DFT results

According to DFT-PBEsol, CuO [P4_2/mmc] (+1.5% biaxial strain in the (100) plane) has an average volume per atom of 11.0 Å^3/atom. When unstrained CuO (C2/c) is measured, the volume is 10.13 Å³/atom (diffraction).
At the DFT (r2SCAN) level, HfPtGe2 [Pmn2_1] (+2% biaxial strain in the (001) plane) shows an average DOS within approximately ±0.2 eV of the Fermi level of 0.355 states/eV per atom, a strain energy per atom of 7.817 meV per atom and a mean in-plane stress σ∥ (positive = tensile) of 3.477 GPa.
At the DFT-PBEsol level, HfZrTi2O8 [C222] (+1.6% uniaxial strain along [001], other dimensions held) shows a mean nearest-neighbour distance of 1.988 angstrom, a min. Zr–1NN distance of 2.042 angstrom and a longest Zr–X distance (X = first-shell neighbor) of 2.159 angstrom.
According to rSCAN, CaIn2Si2O8 [P-3c1] (remark: doubtful: it includes the strain energy of another functional's geometry) has a formation energy of -2.61 eV atom⁻¹.
At the DFT-PBE level, Al4P3As [R3m] (+4.5% shear strain between [0001] and [11-20]) shows an electron effective mass of 0.34 m_e.
At the Vashishta (force field) level, SiO2 [P6_222] (+2% biaxial strain in the (11-20) plane) shows an average volume per atom of 13.7 Å^3/atom. Measurements on unstrained SiO2 (P6222) find a volume of 13.23 Å³/atom (diffraction).
According to r2SCAN+rVV10, K5AgSe3 [P-62m] has an electron effective mass of 0.29 m_e.
At the MACE-MPA-0 (machine-learned potential) level, NiZnTe2 [R3m] shows a Hill-averaged shear modulus GH of 17.23 GPa, a Hill-averaged Young's modulus of 46.61 GPa, an elastic stiffness coefficient c11 of 84.11 GPa, an elastic stiffness coefficient c12 of 47.08 GPa, an elastic stiffness coefficient c13 of 34.07 GPa and an elastic stiffness coefficient c33 of 78.88 GPa.
At the DFT-PBEsol level, FePt3 [P4/mmm] (+2.25% biaxial strain in the (001) plane, other dimensions held) shows a mean nearest-neighbour distance of 2.754 angstrom, a min. Pt–1NN distance of 2.754 angstrom and a longest Pt–X distance (X = first-shell neighbor) of 2.800 angstrom.
According to optB88-vdW, Pt5SSe6Te3 [P3m1] (-0.5% biaxial strain in the (0001) plane) has an average DOS within approximately ±0.4 eV of the Fermi level of 0.345 states/eV per atom.
According to DFT (r2SCAN), WMoO6 [P2_1/m] (+1.5% biaxial strain in the (001) plane) has a calculated direct gap Eg,dir of 2.657 eV.
At the WC level, Hg4S3Se [R-3m] (at 1.5 GPa) shows an average DOS within approximately ±0.2 eV of the Fermi level of 0.393 states/eV per atom.
According to rigid-ion Morse (force field), Ba2SnTiO6 [Fm-3m] (-1% biaxial strain in the (001) plane) has a strain energy per atom of 2.091 meV per atom and a mean in-plane stress σ∥ (positive = tensile) of -2.550 GPa.
According to DFT (LDA), Ti3PdSi4 [Pm] (+2% biaxial strain in the (001) plane) has a calculated bandgap energy of 0.00 eV.
At the DFT (r2SCAN) level, ScAu2 [I4/mmm] shows an average DOS within approximately ±0.2 eV of the Fermi level of 0.340 states/eV per atom and a Fermi-surface average of vF of 6.055 10⁵ m/s.
At the DFT-PBEsol level, Ni2GeSi [Pmn21] (-2.4% uniaxial strain along [001]) shows an average DOS within approximately ±0.2 eV of the Fermi level of 0.271 states/eV per atom.